First-principles data

| compound | space group | case | functional | remark | result | lab value |
|---|---|---|---|---|---|---|
| Mg2C3 | C2/m | +3.6% uniaxial strain along [001] | DFT (LDA) | - | total energy per atom referenced to zero strain 3.478 meV per atom; applied uniaxial stress (σ > 0 for tension) 3.011 GPa | - |
| tetragonal AgMnSe<sub>2</sub> | I-42d | - | PBEsol+SOC | not the ground state | total magnetic moment per atom 0.00 μ_B/atom | - |
| Al4SbBi3 | P-43m | - | AM05 | - | lowest zone-center optical phonon frequency (negative if imaginary) 43.40 cm-1 | - |
| MgMnP | P4/nmm | - | SOGGA | - | density of states N(E) averaged over approximately E<sub>F</sub> ± 0.2 eV 0.514 states/eV per atom; spin polarization near E<sub>F</sub> -29.94 %; largest on-site spin moment 1.557 μB | - |
| rhombohedral SrAgCuZn | R3m | - | DFT (PBEsol) | - | room-temperature resistivity 10.8 μΩ·cm | - |
| rhombohedral BeCdZn<sub>2</sub>Se<sub>4</sub> | R3m | - | DFT (r2SCAN) | - | electron band mass 0.14 m_0 | - |
| MgZnSi2P4 | I-4 | - | DFT (PBEsol) | without LO-TO splitting | ω<sub>max</sub>(Γ) 478 cm-1 | - |
| orthorhombic LuCN<sub>2</sub>F | Cmcm | - | DFT (PBEsol) | - | electron band mass 0.53 m_0 | - |
| IrNiCuAl | F-43m | on the lattice of IrPtCuAl | hybrid DFT (HSE06) | - | total magnetic moment per atom 0.13 μ_B/atom | - |
| trigonal Zr<sub>2</sub>HfC<sub>2</sub>N | P-3m1 | lattice parameters set to Zr<sub>2</sub>NbC<sub>2</sub>N values | LDA (VWN) | - | calculated bandgap 0.00 eV | - |
| rhombohedral In<sub>7</sub>AsSb<sub>6</sub> | R3m | - | DFT (PBEsol) | - | ΔE<sub>f</sub> -0.08 eV/atom | - |
| rhombohedral HgZn<sub>3</sub>STe<sub>3</sub> | R3m | - | DFT (PBEsol) | without LO-TO splitting | ω<sub>max</sub>(Γ) 301 cm-1 | - |
| cubic SnGe | F-43m | +4.5% (001) biaxial strain | DFT (PBEsol) | doubtful | ab-plane electron-phonon resistivity at 300 K 17.98 μΩ·cm; phonon-limited resistivity along the c axis at 300 K 22.71 μΩ·cm; λ<sub>e</sub>-ph 0.061; electron mean free path (EMFP) at 300 K 63.98 nm | - |
| orthorhombic In<sub>3</sub>AlP<sub>4</sub> | Pmm2 | lattice parameters set to In<sub>3</sub>AlAs<sub>4</sub> values | hybrid DFT (HSE06) | - | calculated minimum vertical band gap 1.265 eV | In3AlP4 (alloy, P63mc): band gap = 2.05 eV (nanostructure, 300 K, cathodoluminescence) |
| tetragonal Sr<sub>4</sub>Cl<sub>3</sub>FAt<sub>4</sub> | I-42m | - | r²SCAN+rVV10+SOC | - | volume per atom 31.6 Å^3/atom | - |
| half-Heusler ZrNiGe | - | +3% (001) biaxial strain | PET-OMat-S (machine-learned potential) | without LO-TO splitting | ω<sub>max</sub>(Γ) 237 cm-1 | - |